How well do first-principles methods describe half-Heusler LiAlSi?

Lattice constant a
- calculated, GGA-PBEsol: 5.9 Å
- calculated, r²SCAN: 5.91 Å
- measured: 5.922 Å (MgAgAs type)
- measured: 5.93 Å (experimental value quoted from Pearson's Handbook)
- measured: 5.931 Å (diffraction)

Volume
- calculated, MACE-MPA-0+D3(BJ) (machine-learned potential): 16.52 Å³/atom
- calculated, PBEsol+D3(BJ): 16.52 Å³/atom
- calculated, r²SCAN: 17.27 Å³/atom
- calculated, GGA-PBEsol: 17.11 Å³/atom
- calculated, LAK: 17.27 Å³/atom
- calculated, r²SCAN+rVV10: 17.19 Å³/atom
- calculated, MS2: 17.17 Å³/atom
- calculated, PBEsol+D3: 17.04 Å³/atom
- calculated, LDA: 16.61 Å³/atom
- calculated, PET-MAD-S 1.6 (machine-learned potential): 17.25 Å³/atom
- calculated, SevenNet-l3i5 (machine-learned potential): 17.44 Å³/atom
- calculated, GGA-PBE: 17.43 Å³/atom
- calculated, HSE06: 17.17 Å³/atom
- calculated, revTPSS: 17.16 Å³/atom
- measured: 17.38 Å³/atom (diffraction)